At the r2SCAN level, YNiSn3 in I4mm shows a λ_dip (reflectance) of 480 nm and a reflectivity at the dip of 57 %.
At the r2SCAN level, Pd5AlSi in P4/mmm shows an energy width ΔE of the hyperbolic window of 0.00 eV and an average imaginary part of the interband relative permittivity (800–2500 nm) of 27.
At the r2SCAN level, VFeZn in I4mm shows a magnetic moment of 0.14 μB per atom.
At the r2SCAN level, Cr3Ni12Cu in P4/mmm shows a resistivity–mean free path product along the worst axis of 29.6 ×10⁻¹⁶ Ω m² and a transport spin polarization Pt of 7 %.
According to r²SCAN+U, Fe2ScSnO6 in P1 has a NV (300 K) of 1.3e+21 cm⁻³, an energy separation to the next valence band of the same spin of 1.56 eV and a splitting between the highest spin-up and highest spin-down valence states of 1.03 eV.
According to r2SCAN, Ag7Te2S2 in C2/m has a formation enthalpy of -0.02 eV/atom.
According to r2SCAN, CuCrHfSe4 in Imma has an average atomic basin volume of copper from Bader analysis of 15.3 Å³, an average atomic basin volume of chromium from Bader analysis of 11.0 Å³, an average atomic basin volume of hafnium from Bader analysis of 13.1 Å³ and an average atomic basin volume of selenium from Bader analysis of 28.1 Å³.
According to r2SCAN, MnNi2PdN in P4/mmm has an average atomic basin volume of manganese from Bader analysis of 9.6 Å³, an average atomic basin volume of nickel from Bader analysis of 10.4 Å³, an average atomic basin volume of palladium from Bader analysis of 17.6 Å³ and an average atomic basin volume of nitrogen from Bader analysis of 8.3 Å³.
According to r2SCAN, TiNi2Ru in P4/mmm has a CIELAB lightness of 85, a color coordinate a* of -1, a CIE b* of 0.00 and a C* value in CIELAB color space of 1.
According to r2SCAN, SrZn2Ge2 in C2/m has a shortest Zn–Ge bond length of 2.56 Å and a shortest Sr–Ge bond length of 3.23 Å.
According to r²SCAN+rVV10, C7H14BrNO in P-1 has a magnitude of CQ(N) of 1.28 MHz, a highest ν_NQR(N) of 1.05 MHz, a zz component of the Br electric-field-gradient tensor in its principal axis system of 6.12 ×10²¹ V/m², a η of the EFG at Br of 0.24, a magnitude of CQ(Br) of 45.7 MHz and a highest ν_NQR(Br) of 23.1 MHz.
According to r²SCAN shifted to the HSE06 gap, Rb3PuV2O8 in P-3m1 has a refractive index extrapolated to infinite wavelength of 1.93, an ion-clamped dielectric constant of 3.74, a RI at 589 nm of 2.07, a long-wavelength Δn of 0.013, a birefringence Δn at 589 nm of 0.090 and an energy at which direct absorption first reaches 1 per micrometre of 2.48 eV.
According to r2SCAN, CuAuGa in I4mm has a CIELAB lightness of 86, a color coordinate a* of 7, a CIE b* of 12 and a C* value in CIELAB color space of 14.
At the r²SCAN+rVV10 level, Sr2PaScSb4 in P2/m shows an average electron effective mass of 0.50 m_e.
According to r2SCAN, CaRu2Zn2C in P4/mmm has a zz component of the Ca electric-field-gradient tensor in its principal axis system of -1.59 ×10²¹ V/m², a η of the EFG at Ca of 0.00, a magnitude of CQ(Ca) of 1.57 MHz, a highest ν_NQR(Ca) of 0.336 MHz, a zz component of the Ru electric-field-gradient tensor in its principal axis system of 11.5 ×10²¹ V/m² and a η of the EFG at Ru of 0.18.
According to r2SCAN, UMn2 in Fd-3m has an average volume per atom of 16.3 Å^3/atom. When UMn2 (Fd-3m) is measured, the volume is 15.31 Å³/atom (diffraction).
According to r2SCAN, RbLaMo2O8 in P4/nnc has a magnitude of CQ(La) of 37.7 MHz, a highest ν_NQR(La) of 8.09 MHz, a zz component of the Mo electric-field-gradient tensor in its principal axis system of -4.86 ×10²¹ V/m², a η of the EFG at Mo of 0.00, a magnitude of CQ(Mo) of 2.58 MHz and a highest ν_NQR(Mo) of 0.775 MHz.
According to r2SCAN, BaSn2O3 in Imma has an average electron effective mass of 0.34 m_e.
According to r2SCAN, MgS in R3m has a hole effective mass mh* in the (001) plane of 3.1 m_e and a hole effective mass along the c axis of 1.7 m_e.
At the r2SCAN level, YMg7 in P-6m2 shows an average volume per atom of 24.3 Å^3/atom.
At the r2SCAN level, KSbTeO6 in P312 shows an occupation n_5s per Te atom of 0.7, a barycentre of the filled part of the Te 5s band referenced to the valence band edge Ev of -9.05 eV, an occupation n_5p per Te atom of 1.3, a barycentre of the filled part of the Te 5p band referenced to the valence band edge Ev of -4.60 eV, an occupation n_2p per O atom of 5.0 and a barycentre of the filled part of the O 2p band referenced to the valence band edge Ev of -1.75 eV.
At the r²SCAN+rVV10 level, CuIn4AlSe8 in P-42m shows a magnitude of CQ(In) of 133 MHz, a highest ν_NQR(In) of 20.4 MHz, a zz component of the Al electric-field-gradient tensor in its principal axis system of 0.63 ×10²¹ V/m², a η of the EFG at Al of 0.00, a magnitude of CQ(Al) of 2.25 MHz and a highest ν_NQR(Al) of 0.674 MHz.
According to r²SCAN+rVV10, CH3KN2O in Pbca has an energy spacing of the two uppermost valence bands of 0.00 eV.
According to r²SCAN+rVV10, SrCa3Se4 in P4/mmm has an average atomic basin volume of strontium from Bader analysis of 18.2 Å³, an average atomic basin volume of calcium from Bader analysis of 14.1 Å³ and an average atomic basin volume of selenium from Bader analysis of 38.8 Å³.